[r2SCAN+D4] Si3H5N2Cl5 (P1, no. 1): magnetic moment = 0.00 μB per atom
[r2SCAN+rVV10] barium bismuth copper selenide (Ba2BiCuSe4) (Cmc21, no. 36): magnetic moment = 0.00 μB per atom
[HSE06] calcium magnesium cadmium phosphide (CaMgCdP2) (P3m1, no. 156): magnetic moment = 0.00 μB per atom
[r2SCAN] NdPO4 (P21/c) (remark: 4f moments left out): magnetic moment = 0.00 μB per atom
[r2SCAN+U] Mn4NCl5 (C2, no. 5): magnetic moment = 0.00 μB per atom
[r2SCAN] cadmium cobalt oxide (Cd2Co3O8) (C2/m, no. 12): magnetic moment = 0.00 μB per atom
[r2SCAN+U] strontium chromium osmium oxide (Sr2CrOsO6) (P21/m, no. 11): magnetic moment = 0.00 μB per atom; vs lab value: Sr2CrOsO6 (R-3): saturation moment per atom 0.022 μB (polycrystal, 4.5 K, vibrating-sample magnetometry up to 35 T)
[r2SCAN+rVV10] sodium thallium vanadium selenide (NaTl2VSe4) (I-4, no. 82): magnetic moment = 0.00 μB per atom
[r2SCAN] strontium indium gallium hydride (SrInGaH2) (P3m1, no. 156): magnetic moment = 0.00 μB per atom
[r2SCAN+rVV10] RuLiIF5 (P-1, no. 2): magnetic moment = 0.00 μB per atom
[rev-vdW-DF2] intermetallic KAu (I4/mmm, no. 139): magnetic moment = 0.00 μB per atom
[r2SCAN+D4] TaTeSe (P3m1, no. 156): magnetic moment = 0.00 μB per atom
[r2SCAN] Li7Ni2Rh5B4 (C2/m): magnetic moment = 0.00 μB per atom
[HSE06+D3] AsI3 (R-3, no. 148): magnetic moment = 0.00 μB per atom
[r2SCAN] lithium nickel silicide (Li2NiSi) (F-43m, no. 216): magnetic moment = 0.00 μB per atom
[r2SCAN] CsAl(SO4)2 (P-3): magnetic moment = 0.00 μB per atom